Q: What does PET-OMat-S (machine-learned potential) give for Li substituting for Ag in AgCuAl3 in P3m1 (1 in 6)?
A: The substitution energy is -0.1 eV.

Q: What does GGA-PBEsol give for a (010) thin film of TiMo (thickness ≈ 12 Å, indexed as {110} in the underlying cubic cell, Ni substituted for the outermost Ti)?
A: The magnetic moment is 0.0 μB/atom.

Task: estimate the GGA-PBE result for the (11-20) surface of CsRbF2 in R-3m (6.3 Å film).
Answer: surface energy 0.3 J/m2

Task: estimate the GGA-PBE result for ellisite (Tl3AsS3) in R3m, rhombohedral.
Answer: volume 29 Å³/atom
As measured, it has a volume of 26.41 Å³/atom (diffraction).

Task: estimate the r²SCAN result for a (100)-oriented PbSnSTe surface in Pmmn, orthorhombic (film 4.4 angstroms in thickness).
Answer: mean distance to the nearest neighbour 2.725 Å, distance between the film's outermost nuclei 2.037 Å and shortest distance between two atoms 2.614 Å

Q: What does HSE06@PBE give for the (010) surface of Ta2O5 in Cmmm (12.9 Å film)?
A: The electron affinity is 4.0 eV.
When Ta2O5 (phase not stated) is measured, the electron affinity is 3.3 eV.

Task: estimate the PBEsol+U+D3 result for AgCu3O2 in Cmce, orthorhombic.
Answer: hole mass (harmonic mean over directions) 0.439 m_e

Q: What does GGA-PBEsol give for a (110)-oriented zinc-blende gallium(III) arsenide surface in F-43m, cubic (film 12.1 angstroms in thickness)?
A: The ionization potential is 4.9 eV.
In experiments on it, the ionisation energy is 5.5 eV (zinc blende, single crystal, (110) face, cleaved in UHV).

Q: What does GGA-PBE give for HfZr2TiO8 in P2, monoclinic?
A: The calculated widest gap near the Fermi level is 3.037 eV and the calculated gap between filled and empty levels is 3.037 eV.

Task: estimate the MS2 result for a (0001)-oriented hcp aluminum surface in P63/mmc, hexagonal (film 7.0 angstroms in thickness) (remark: doubtful: it includes the strain energy of another functional's geometry).
Answer: surface energy 0.9 J/m2
Experiment gives Al (Fm-3m) a mean surface energy of 1.14 J/m² (at 23-32% of melting temperature, possibly oxidized surface, void annealing).

Q: What does r2SCAN+D3(BJ) give for a (001)-oriented rock-salt germanium carbide surface (film 10.8 angstroms in thickness) (remark: doubtful: it includes the strain energy of another functional's geometry)?
A: The surface energy is 1.1 J/m2.

Q: What does SevenNet-l3i5 (machine-learned potential) give for an isolated sheet of ZrSnSTe3?
A: The formation energy is -0.6 eV/atom.

Task: estimate the GGA-PBEsol result for a neutral missing carbon atom in Sr2Y2CP2 in P-6m2, hexagonal (calculated in a cell of 28 atoms).
Answer: mean outward shift of the defect site's first shell of neighbours 0.144 Å and largest shift of a host atom 0.144 Å

Q: What does r2SCAN+D4 give for a (111)-oriented Ca3Sr surface in Pm-3m, cubic (film 12.9 angstroms in thickness) (remark: doubtful: it includes the strain energy of another functional's geometry)?
A: The surface energy is 0.5 J/m2.

Task: estimate the PBE+D3(BJ) result for a neutral missing tungsten atom (site 2 of 4) in W4Se7Te in P3m1, trigonal (calculated in a cell of 36 atoms) (remark: doubtful).
Answer: net spin moment of the cell 0.232 μB and largest spin moment on one atom 0.055 μB

Q: What does MACE-MPA-0 (machine-learned potential) give for CdBi2O6 in Pmn21, orthorhombic?
A: The elastic Debye temperature is 327.0 K.